First-principles data

Crystal  Space group  Case  experiment  Method  Remark  Result
Cr5B3  I4/mcm, #140  -0.75% biaxial strain in the (001) plane  -  r²SCAN  -  strain normal to the (001) plane 0.499 %
LaCoGeN  P4/nmm, #129  -  -  N12  -  volume 15.4 Å³ per atom
WMoO6  Cmmm, #65  -  -  r²SCAN  -  lattice constant a 7.393 Å; lattice constant b 12.81 Å; lattice constant c 7.602 Å; density 5.201 g/cm³; mean distance to the nearest neighbour 1.900 Å
LaYScAlO6  R3, #146  +1.6% biaxial strain in the (0001) plane  -  GGA-PBEsol  -  lattice constant a 5.597 Å; lattice constant c 13.14 Å; density 5.529 g/cm³; mean distance to the nearest neighbour 2.024 Å; shortest distance from Al to its first shell of neighbours 1.924 Å; longest distance from Al to its first shell of neighbours 1.939 Å
PdV2Te6  C2/m, #12  -  -  DFT-LDA  -  density of states within about 0.2 eV of the Fermi level 0.718 states/eV per atom
Mo3Co3Pt  R3m, #160  at 8 GPa  -  GGA-PBEsol  -  volume 12.9 Å³ per atom
K2Li2SrP2  R-3m, #166  -3% biaxial strain in the (0001) plane  -  HSE12s  -  computed band gap 0.00 eV
LiCdSeH  R-3m, #166  -  -  PET-OMat-S (machine-learned potential)  -  formation energy -0.46 eV per atom
Co4PtPd2Ni3  P4mm  -  -  GGA-PBEsol  -  density of states within about 0.2 eV of the Fermi level 1.312 states/eV per atom; spin polarisation near the Fermi level -70.23 %; shear modulus (Hill average) 99.12 GPa; Young's modulus (Hill average) 259.9 GPa; elastic constant C11 401.4 GPa; elastic constant C12 110.9 GPa
Sc2Rh4PbAl  P4/mmm, #123  -  -  MACE-MPA-0 (machine-learned potential)  -  bulk modulus 159 GPa
TaWCoAl6  P2  -  -  vdW-DF2  -  density of states within about 0.2 eV of the Fermi level 0.492 states/eV per atom
Co3PO8  R-3m  at 20 GPa  -  r²SCAN  -  density of states within about 0.4 eV of the Fermi level 0.519 states/eV per atom; spin polarisation near the Fermi level -82.67 %; largest spin moment on one atom 0.485 μB
WCu8  I4/mmm, #139  -  -  HSE12  -  volume 12.6 Å³ per atom
Mo8Zn  I4/mmm, #139  -  -  PET-OMat-S (machine-learned potential)  -  elastic constant C44 77.24 GPa; Poisson's ratio (Hill average) 0.340; longitudinal speed of sound in a polycrystal 5.701 km/s; transverse speed of sound in a polycrystal 2.807 km/s; elastic Debye temperature 375.2 K
Cd3Hg5S4Se4  P3m1, #156  -  -  AM05  -  computed band gap 0.00 eV
Li2Ge4O9  Pca21  -  volume = 11.36 Å³/atom (298 K, diffraction)  HISS  -  volume 11.4 Å³ per atom
Li3MgIr4Zn4  Cm, #8  -  -  HSE  doubtful: it includes the strain energy of another functional's geometry  formation energy -0.22 eV per atom
CuP2CrSe6  C2  -  -  HSE  -  computed band gap 1.37 eV
Li2VF6  P-31m, #162  -  -  GGA-PBEsol  -  formation energy -2.93 eV per atom
RbKNaAgF6  F-43m  -  -  HSEsol  -  computed band gap 0.00 eV
Mg2HfTiIr2Zn2  P-4m2  -  -  GGA-PBEsol  -  lowest optical phonon at the zone centre (negative if imaginary) 55.92 cm⁻¹
Y2ScGaO6  R-3  -  -  GGA-PBEsol  -  median energy of the optical transitions 8.263 eV
Ca2MnSbO6  C2/m, #12  -  -  HSE  not the ground state  computed band gap 2.58 eV
AlNi7  P2/m, #10  -  -  BEEF-vdW  -  magnetic moment 0.36 μB per atom